Computed values

vdW-DF2 run on stannite Cu2ZnSiTe4 (I-42m), V substituting for Zn, 1 in 5 (remark: doubtful: the moment doesn't fit the electron count, so bands are partly filled on this k-mesh) finished: calculated maximum bandgap in the neighbourhood of the Fermi energy = 0.273 eV, calculated E_LUMO − E_HOMO = 0.000 eV [measured: undoped Cu2ZnSiTe4 (tetragonal, I-42m): band gap 1.47 eV]
HSE06 run on MgCd2SeTe2 (C2), S substituting for Se, 1 in 4 finished: calculated maximum bandgap in the neighbourhood of the Fermi energy = 1.259 eV, calculated E_LUMO − E_HOMO = 1.259 eV
HSE06+D3(BJ) run on ZrI2Cl (Amm2, no. 38), I-site S (site 2 of 3), 1 of 16 replaced (remark: doubtful) finished: calculated maximum bandgap in the neighbourhood of the Fermi energy = 0.540 eV
r2SCAN run on rubidium potassium copper phosphide Rb3KCu2P2 (Pm, no. 6), neutral P vacancy (8-fold site), 32-atom supercell finished: calculated maximum bandgap in the neighbourhood of the Fermi energy = 0.713 eV, calculated E_LUMO − E_HOMO = 0.179 eV
r2SCAN run on ilmenite-type CuVO3 (R-3, no. 148), vanadium-site Fe, 1 of 8 replaced finished: calculated maximum bandgap in the neighbourhood of the Fermi energy = 0.287 eV, calculated E_LUMO − E_HOMO = 0.000 eV
HSE06 run on potassium mercury thallium telluride KHgTlTe (F-43m, no. 216), Te-site Bi, 1 of 8 replaced (remark: doubtful: the k-mesh, or the interpolation on it, may be too coarse) finished: calculated maximum bandgap in the neighbourhood of the Fermi energy = 0.794 eV
r2SCANh+SOC run on KTaO3 (Pm-3m), neutral O interstitial, 40-atom cell finished: calculated maximum bandgap in the neighbourhood of the Fermi energy = 2.971 eV, calculated E_LUMO − E_HOMO = 2.971 eV [measured: undoped KTaO3 (Pm-3m): band gap 3.5 eV (powder, diffuse reflectance)]
N12-SX run on ordered InP0.5As0.5 (Pmm2, no. 25) finished: calculated maximum bandgap in the neighbourhood of the Fermi energy = 0.952 eV, calculated E_LUMO − E_HOMO = 0.952 eV